According to hybrid DFT (HSE06), Ba2InNbO6 (Fm-3m) has a computed band gap of 5.20 eV.
At the DFT (r2SCAN) level, GeIn2N4Zn (Pmn21, No. 31) shows a modulus of rigidity (G) of 73 GPa and an elastic modulus (E) of 189 GPa.
According to AMSET without the carriers' screening of phonons (r²SCAN's bands fitted to HSE06's, with spin-orbit coupling), Bi2ClScSe4 (C2/m, No. 12) has a POP share of the total electron scattering rate at 300 K (pure crystal) of 99 %, a best-to-worst-axis S²σ ratio at 300 K from AMSET, at the electron concentration that maximizes the best-axis S²σ of 2.9, an n-type PF_max at 300 K (AMSET, best axis) of 2.7 μW/(cm K²), an electrical conductivity σ calculated with AMSET for 10¹⁹ cm⁻³ electron doping at 300 K of 64 S/cm and a μe (n = 10¹⁹ cm⁻³, 300 K, AMSET) of 40 cm²/(V s).
According to Meep, on r²SCAN, N3O2Zr8 (C2/m, No. 12) has an ER of the wire-grid polarizer (WGP) at 365 nm of 25.0 dB and a pass-axis transmittance of the wire grid at 365 nm of 65 %.
At the hybrid DFT (HSE06) level, Ga2Se5 (C2/m, No. 12) shows a computed band gap of 1.86 eV.
At the DFT (r2SCAN) level, YAlC (Cmcm) shows a ratio of the second-largest to the largest principal plasma energy of 0.74, a flat-surface absorptance averaged over the solar spectrum of 57 %, a T_vis (daylight, 10 nm thick film) of 33 %, a localized surface plasmon resonance quality factor −ε1/ε2 at 633 nm of 0.00, a R at 633 nm of 40 % and a difference in %R between polarizations (λ = 633 nm) of 4 points.
According to a model fitted to full electron-phonon transport (PBEsol, on bands fitted to HSE06's, with spin-orbit coupling), 2H-molybdenum(IV) sulfide has a maximum n-type power factor (direction-averaged, from a model fitted to full matrix elements) of 60 μW/(cm K²).
According to r²SCAN+U+rVV10, O5Sc2Ti (Cmcm, No. 63) has a computed band gap of 3.75 eV.
At the r²SCAN+U level, trirutile O6Ta2V shows a highest magnetic moment on any atom of 2.15 μ_B, a Js of 0.00 T and an energy by which FM order is favored over the best competing order of -10 meV per magnetic atom.
At the DFT (r2SCAN) level, FeNa3O3 (P21/c, No. 14) shows a volume per atom of 13.4 A^3/atom. Experimentally, it has a volume of 13.73 Å³/atom (diffraction).
At the DFT (r2SCAN) level, MnMoN2 (Pbcm, No. 57) shows a volume per atom of 10.0 A^3/atom.
According to Eliashberg theory (on r²SCAN's linear response, with PBEsol's spin-orbit correction), Au3Rh3Sc2 (Pmmm, No. 47) has a linear specific heat coefficient γel (r2SCAN, incl. any SOC correction) of 21.15 mJ/(mol K²), a superconducting transition temperature from anisotropic Eliashberg theory in r2SCAN, including any correction for spin-orbit coupling of 0.0 K, a r2SCAN electron-phonon coupling constant λ including any spin-orbit correction of 0.33, a superconducting critical temperature Tc (isotropic Migdal–Eliashberg, r2SCAN, with any spin–orbit coupling correction) of 0.0 K, a λep⟨(ħω)²⟩ of 89.8 meV² and an ω_log (r2SCAN, with any SOC correction) of 14.5 meV.
According to r²SCAN's bands fitted to HSE06's (with spin-orbit coupling), Cu2GeS2Te2Zn (C2, No. 5) has a HSE06 band gap of the underlying bands, including spin–orbit coupling of 1.00 eV.
According to hybrid DFT (HSE06), CaSiF6 (calcium silicofluoride) (Fm-3m, No. 225) has a computed min. direct gap of 9.72 eV.
At the r²SCAN, with HSE06's ε∞ level, FeO6SbV (P42nm, No. 102) shows a frequency of the highest optical mode at the Γ point (LO–TO splitting included) of 812 cm^-1 and a maximum refractive index n over all polarization directions of 2.41.
According to r²SCAN+rVV10, for the best-conducting or the mean polarisation, Bi2Mg (C2/m, No. 12) has an Epl of the lowest plasmon mode (best-conducting or average polarization) of 13.05 eV.
At the DFT (r2SCAN) level, Hf6N (P-31m) shows a calculated density of 13.15 g/cc, an energy above the lowest-energy combination of other phases of 11 meV/atom, a cohesive energy of the solid of 6.80 eV atom⁻¹ and a N(EF) of 0.66 per eV per atom.
At the an index that was given by hand level, Pr2Co2GaC (Immm) (gap: HSE06) (remark: with an index that was given by hand) shows a reticle-induced offset in best focus between two pitches of 13.0 nm, a layer thickness d (OD = 3, λ = 193 nm) of 53 nm, a dense-line contrast of the mask of 92.3 %, a film refractive index at 193 nm of 1.05 and a film extinction coefficient at 193 nm of 2.12.
At the r²SCAN+U level, BaNi2O8Pr3 (Amm2, No. 38) (remark: 4f moments left out; the magnetic order is undecided) shows a magnetization M of 0.21 μB/atom.
According to Boltzmann equation in r²SCAN+rVV10, stannite CdCu2SiTe4 (I-42m, No. 121) has a Wigner coherence term as a fraction of the total lattice thermal conductivity at 300 K (r2SCAN, Boltzmann transport) of 2.00 %, a r2SCAN Boltzmann-transport lattice thermal conductivity anisotropy (highest/lowest direction) at 300 K of 1.27, a minimum principal component of κph(300 K) from the BTE at the r²SCAN level of 4.28 W m-1 K-1, a mean relative phonon linewidth at 300 K (BTE, r2SCAN) of 1.60 % and an isotropically averaged lattice contribution to the thermal conductivity at 300 K (vdW-corrected r2SCAN) of 5.04 W m-1 K-1.
At the DFT (r2SCAN) level, Mo2O6V (101) (P42/mnm, No. 136) shows a surface energy of 1.27 J/m^2.
At the hybrid DFT (HSE06) level, FeO4Pt (Cmmm, No. 65) shows a HSE06 maximum zone-center phonon frequency without the non-analytical term correction of 725 cm^-1.
According to r²SCAN+DMFT at 600 K with a fixed double counting, paramagnetic, with an assumed rate for phonons, Co5Ga6 (Immm, No. 71) (remark: with mostly assumed scattering) has a DMFT-calculated specific electrical resistance at 600 K of 56 μΩ·cm and a DMFT Seebeck coefficient at 600 K of -6.4 μV/K.
According to r²SCAN+rVV10, InLiMg2Te4 (101) (I-42m, No. 121) has a surface energy of 0.51 J/m^2.
According to DFT (r2SCAN), AlZr3N4 (Pm-3m) has a computed band gap of 0.00 eV.
According to r²SCAN with independent particles and HSE06's gap, Br4KOTa (C2, No. 5) has an Abbe number of 12.2, a difference in optical absorption threshold between polarizations of 0.30 eV, an ion-clamped dielectric constant within the independent-particle approximation (IPA) of 4.01, a theoretical maximum solar cell efficiency for a film 500 nm thick of 1.5 % and an optical absorption coefficient α at 589 nm of 0.00 per μm.
At the DFT (PBEsol) level, NiZr2N2 (I4/mmm) shows a bulk elastic modulus of 243 GPa.
According to DFT (r2SCAN), Li2Ca6Zn (Fmmm) has an E_f of -0.04 eV atom⁻¹.
At the r²SCAN's bands fitted to HSE06's (with spin-orbit coupling) level, As2CuGa3Te2 (P-4m2, No. 115) shows a HSE06 band gap of the underlying bands, including spin–orbit coupling of 0.73 eV.
At the DFT (r2SCAN) level, In2NZr4 (I41/amd, No. 141) shows a vF (rms) of 2.57 10⁵ m/s, a plasma frequency along the a axis of 1.81 eV, a ħω_p,b of 1.81 eV and a plasma frequency for light polarized along c of 2.08 eV.
According to r²SCAN+rVV10, AuBa2Rh (0001) (P63/mmc, No. 194) has a surface energy of 0.29 J/m^2.
At the PBEsol+DMFT at 600 K with a fixed double counting level, GaMg3Ni2 (Fd-3m, No. 227) (double counting: fixed, bands: pbesol, kelvin: 600) (remark: with mostly assumed scattering) shows a thermoelectric power factor S²σ of the paramagnetic phase at 600 K from DMFT of 30.6 μW/(cm K²) and a κe(600 K) from paramagnetic DMFT of 41.5 W m-1 K-1.